First-principles data

crystal & space group & case & method & remark & cell volume per atom [Å3/atom] & expt. \\
\hline
orthorhombic Sn4Cu & No. 68 & - & PET-MAD-S 1.6 (machine-learned potential) & doubtful: it relaxed to a cell whose proportions differ from the given one's by over 8% & 25 & - \\
tetragonal NiLaSi & No. 109 & -3% isotropic strain within the (001) plane & DFT-r2SCAN & - & 20 & - \\
t-HfO2 & - & -3% isotropic strain within the (001) plane & DFT-PBE & - & 11 & unstrained HfO2 (P21/c): volume 11.53 Å³/atom (diffraction) \\
monoclinic Zn6MgO7 & No. 8 & +1.5% isotropic strain within the (001) plane & DFT-PBE & - & 12 & - \\